zircon-type lutetium orthovanadate (space group I41/amd) | r2SCAN+rVV10 | E_coh 6.78 eV atom⁻¹
yttrium gallium garnet (space group Ia-3d), r2SCAN-optimized structure | G0W0@PBE | theoretical smallest direct band-gap energy E_g,dir 5.70 eV [lab value: optical gap 5.93 eV (8 K, host exciton peak)]
LuFe2O4 (space group R-3m) | r2SCAN+D3 (remark: D3 may have made this false) | speed of sound for longitudinal waves 6.02 km/s | transverse sound velocity v_t 2.97 km/s | Debye characteristic temperature 433 K
Zr5Pb3 (space group P63/mcm) | PBE | formation energy per atom -0.26 eV atom⁻¹ [lab value: formation enthalpy -404.8 kJ/mol (high-temperature direct synthesis calorimetry)]